First-principles data

We ran HSE06 hybrid DFT on CrRh2 (Cmcm) and found that its mean atomic volume is 12.7 Å³ per atom.
When SnGeSi2O8 (P2/m, No. 10) is calculated with PET-OMAD-S (machine-learned potential), the mean atomic volume is 9.3 Å³ per atom.
We ran r²SCAN+D3(BJ) on Ti2ZrHfS8 (P3m1, No. 156) (-2% strain applied along the [11-20] axis) and found that its mean atomic volume is 20.6 Å³ per atom.
When RhMoZrHf (P4mm, No. 99) is calculated with DFT (PBEsol), the mean atomic volume is 17.4 Å³ per atom.
We ran PET-OMat-S (machine-learned potential) on Mo2IrNi (I4/mmm) and found that its mean atomic volume is 14.1 Å³ per atom.
When Cu3N (Pm-3m, No. 221) (+0.8% (110) biaxial strain) is calculated with DFT (PBEsol), the mean atomic volume is 13.5 Å³ per atom. Measurements on unstrained Cu3N (Pm-3m) find a volume of 13.87 Å³/atom (diffraction).
When Pd3Na2O4 (Immm, No. 71) (+2% strain applied along the [001] axis) is calculated with BLYP, the mean atomic volume is 13.4 Å³ per atom.
When Al2CuAgTe4 (I-4, No. 82) (+2% (100) biaxial strain) is calculated with r2SCAN meta-GGA, the mean atomic volume is 29.5 Å³ per atom.
When Ba2LaRuO6 (R-3) (+2% uniaxial strain along [0001]) is calculated with PET-OMat-S+D3(BJ) (machine-learned potential) (remark: not the ground state), the mean atomic volume is 15.8 Å³ per atom. Experimentally, unstrained Ba2LaRuO6 (P-1) has a volume of 15.59 Å³/atom (diffraction).
When ScTe (P-6m2, No. 187) is calculated with r2SCAN meta-GGA, the mean atomic volume is 25.5 Å³ per atom. Experimentally, ScTe (P63/mmc) has a volume of 24.71 Å³/atom (293 K, diffraction).
We ran rVV10 on AsOF (Cc, No. 9) and found that its mean atomic volume is 16.3 Å³ per atom.
When CsLiMnTe2 (I-4m2) (-0.8% biaxial strain in the (001) plane) is calculated with MS-B86bl (remark: not the ground state), the mean atomic volume is 34.5 Å³ per atom.